Calculated properties

[MVS] Rb₂Na₂Cu₂SbP (space group Pm, monoclinic): calculated band gap Eg = 0.69 eV
[rMS-RPBEl] Mg₂Ag₃PdAl₄ (space group P1, triclinic), +2.4% strain along the [100] axis, no transverse cell relaxation: calculated band gap Eg = 0.00 eV
[HSE03] VSnS₃Se (space group Ima2, orthorhombic), under biaxial strain of +2% in the (001) plane: calculated band gap Eg = 0.00 eV
[HSE] Ge₂SnSe₂Te₂ (space group C2/m, monoclinic): calculated band gap Eg = 0.00 eV
[GGA-PBEsol] Au4SnGeSb2 (space group P2/m): calculated band gap Eg = 0.00 eV
[HSE] TaIrCu4 (space group F-43m): calculated band gap Eg = 0.00 eV
[OFR2] Ba₂SrScO₆ (space group Fm3̄m, cubic), at a pressure of 4 GPa: calculated band gap Eg = 0.00 eV
[GGA-PBEsol] MgHfZnCd (space group Cm, monoclinic): calculated band gap Eg = 0.00 eV
[rev-vdW-DF2] PdSiSe₃ (space group C2/m, monoclinic): calculated band gap Eg = 0.78 eV
[PBEsol+DMFT] ScCo2Sn (space group P4/mmm), P4/mmm order with 33% unlike pairs: calculated band gap Eg = 0.00 eV
[PBEsol+DMFT] Mn₆PtAl (space group Pm3̄, cubic): calculated band gap Eg = 0.00 eV
[r²SCAN] NpAsS (space group P4/nmm, tetragonal): calculated band gap Eg = 0.00 eV
[HSE12s] TiPd2In (space group P4/mmm): calculated band gap Eg = 0.00 eV
[r²SCAN] Zn₃As₂ (zinc arsenide) (space group P3̄m1, trigonal): calculated band gap Eg = 0.00 eV; vs measured: Zn3As2 (I41/acd): band gap = 1.0 eV
[GGA-PBEsol] Zn₄Bi₂O (space group I4/mmm, tetragonal): calculated band gap Eg = 0.00 eV
[vdW-DF2] InSbSeTe₂ (space group R3̄m, rhombohedral), ordered R3̄m structure with 0% unlike-atom pairs: calculated band gap Eg = 0.00 eV